{"formula": "tetragonal vanadium(V) fluoride (VF5)", "sg": "P4/n, No. 85", "case": "pressure: 1.5 GPa", "xc": "SevenNet-l3i5+D3(BJ) (machine-learned potential)", "cell volume per atom [Å3/atom]": 12.9, "measured": "VF5 (Pnma) at ambient pressure: volume = 14.16 Å³/atom (diffraction)"}
{"formula": "hexagonal BaCu2Al3", "sg": "P6/mmm, No. 191", "xc": "BLYP", "N(E) within ~0.2 eV of EF [states/eV per atom]": 0.417}
{"formula": "MoNiAl2", "sg": "Fm-3m", "case": "+3% biaxial strain in the (001) plane, other dimensions held", "xc": "PBEsol", "remark": "doubtful", "E(ε) − E(0) [meV atom⁻¹]": 25.71}
{"formula": "SrLa", "sg": "P-6m2", "xc": "PBEsol", "N(E) within ~0.2 eV of EF [states/eV per atom]": 1.713, "avg. Fermi velocity vF [10⁵ m/s]": 2.282, "G_VRH [GPa]": 10.20, "aggregate Young's modulus Y (VRH) [GPa]": 26.30, "elastic stiffness constant C11 [GPa]": 34.96, "elastic stiffness constant C12 [GPa]": 20.49}
{"formula": "tetragonal Si3Ni2", "sg": "I4/mmm, No. 139", "xc": "RPA@r²SCAN", "formation energy from the elements [eV/atom]": -0.01}
{"formula": "monoclinic WPt2Se4Te2", "sg": "C2/m, No. 12", "xc": "optPBE-vdW", "N(E) within ~0.2 eV of EF [states/eV per atom]": 0.825}
{"formula": "Ba5Ta4O15", "sg": "P-3m1", "case": "-1.6% uniaxial strain along [1-100]", "xc": "PET-OMat-S (machine-learned potential)", "E(ε) − E(0) [meV atom⁻¹]": 2.141, "applied uniaxial stress (σ > 0 for tension) [GPa]": -2.936}
{"formula": "tetragonal CdLa2N2", "sg": "I4/mmm, No. 139", "xc": "PBEsol", "cell volume per atom [Å3/atom]": 18.9}
{"formula": "tetragonal AuInSn", "sg": "P42/mmc, No. 131", "xc": "r2SCAN", "c-axis resistivity scaling figure of merit (ρ0λ) [10⁻¹⁶ Ω m²]": 14.02, "total-energy difference E − E_F-43m [meV atom⁻¹]": 0.75}
{"formula": "tetragonal Pt2Pd3", "sg": "I4/mmm, No. 139", "xc": "r2SCAN", "N(E) within ~0.2 eV of EF [states/eV per atom]": 1.827}
{"formula": "orthorhombic YRuCu", "sg": "Imma, No. 74", "xc": "r2SCAN", "cell volume per atom [Å3/atom]": 17.0}
{"formula": "Mg2BeZnSe4", "sg": "I-42m", "xc": "mBEEF", "cell volume per atom [Å3/atom]": 22.9}
{"formula": "tetragonal Mo2AlSb3", "sg": "P-4m2, No. 115", "xc": "rSCAN", "formation energy from the elements [eV/atom]": 0.03}
{"formula": "In2BNAs2", "sg": "Cm", "case": "on the lattice of In2BNP2", "xc": "r2SCAN", "min. optical phonon freq. at Γ (imag. as negative) [1/cm]": 45.48}
{"formula": "tetragonal AgIn3As2Te2", "sg": "P-4m2, No. 115", "xc": "r2SCAN", "cell volume per atom [Å3/atom]": 31.2}
{"formula": "tetragonal LiIn3P2Se2", "sg": "P-4m2, No. 115", "xc": "LDA", "cell volume per atom [Å3/atom]": 24.7}
{"formula": "Co2Ni3Ag", "sg": "P4/mmm", "xc": "PBEsol", "cell volume per atom [Å3/atom]": 11.5}
{"formula": "tetragonal ZrSe", "sg": "P4/nmm, No. 129", "case": "at the lattice parameters of ZrS", "xc": "PBEsol", "remark": "doubtful", "avg. Fermi velocity vF [10⁵ m/s]": 4.428}
{"formula": "Al2NP", "sg": "Pmn21", "case": "at 6 GPa", "xc": "B3LYP", "theoretical bandgap [eV]": 1.60}
{"formula": "orthorhombic MgCd4SeTe4", "sg": "Imm2, No. 44", "xc": "PET-OMat-S (machine-learned potential)", "G_VRH [GPa]": 14.01, "aggregate Young's modulus Y (VRH) [GPa]": 37.21, "Voigt-Reuss-Hill Poisson ratio ν_VRH": 0.328, "polycrystalline longitudinal sound velocity [km/s]": 3.267, "S-wave velocity of the polycrystalline material [km/s]": 1.653, "elastic-constant Debye temperature TD [K]": 169.6}
{"formula": "orthorhombic Cs3RbSb2F10", "sg": "Amm2, No. 38", "xc": "LDA", "formation energy from the elements [eV/atom]": -2.75}
{"formula": "tetragonal Ti3TaMoAl", "sg": "I4/mmm, No. 139", "xc": "PET-MAD-S 1.6 (machine-learned potential)", "bulk modulus B0 [GPa]": 132}
{"formula": "2H-tantalum disulphide", "case": "uniaxial ε_[11-20] = +3%, ε⊥ = 0", "xc": "HSE06+D3(BJ)", "theoretical bandgap [eV]": 0.00}
{"formula": "monoclinic Sb2Ge2O7", "sg": "C2/m, No. 12", "case": "pressure: 12 GPa", "xc": "HSE06", "cell volume per atom [Å3/atom]": 11.5}
{"formula": "orthorhombic LiAg3TiSe2S2", "sg": "Cmm2, No. 35", "xc": "SevenNet-0+D3(BJ) (machine-learned potential)", "formation energy from the elements [eV/atom]": -0.61}
{"formula": "WNi2Al3", "sg": "P4/mmm", "xc": "PBEsol+DMFT", "largest paramagnetic-state d-shell local moment at long times [Bohr magnetons]": 0.018, "highest instantaneous on-site magnetic moment of the d electrons [Bohr magnetons]": 0.924, "quasiparticle mass enhancement factor m*/mb": 1.068}
{"formula": "rhombohedral CdZn4S2Te3", "sg": "R3m, No. 160", "case": "under biaxial strain of +0.8% in the (10-10) plane", "xc": "HSE06", "remark": "without LO-TO splitting", "top zone-centre optical mode [1/cm]": 317}
{"formula": "cubic CrMn2Ni", "sg": "Fm-3m, No. 225", "xc": "OFR2", "remark": "doubtful", "N(E) within ~0.2 eV of EF [states/eV per atom]": 1.149, "avg. Fermi velocity vF [10⁵ m/s]": 2.284, "DOS spin polarization near EF [%]": -11.91, "max. atomic spin moment ms [Bohr magnetons]": 3.092}
{"formula": "orthorhombic La6InPb3", "sg": "Pmm2, No. 25", "xc": "vdW-DF-cx", "cell volume per atom [Å3/atom]": 33.0}
{"formula": "rhombohedral RbInO2", "sg": "R-3m, No. 166", "xc": "GW (G0W0@PBEsol)", "theoretical minimum direct energy gap [eV]": 3.626}
{"formula": "orthorhombic perovskite barium metatitanate", "case": "under +1.12% shear between [100] and [001]", "xc": "r2SCAN", "static dielectric constant": 53.8, "measured": "unstrained BaTiO3 (orthorhombic perovskite, Amm2): static permittivity = 800 (213 to 268 K, approximate, below 100 MHz)"}
{"formula": "monoclinic FeC2N2S2", "sg": "C2/m, No. 12", "xc": "r²SCAN+rVV10", "remark": "not the ground state", "a-axis lattice constant [Å]": 10.55, "lattice parameter b [Å]": 3.687, "c lattice constant [Å]": 6.110, "density [g/cm^3]": 2.482, "mean nearest-neighbor separation [Å]": 1.422, "β (conventional cell) [deg]": 104.3, "measured": "a = 10.63, b = 3.742, c = 6.168 Å (10 K, neutron powder diffraction, on the paper's own axes)"}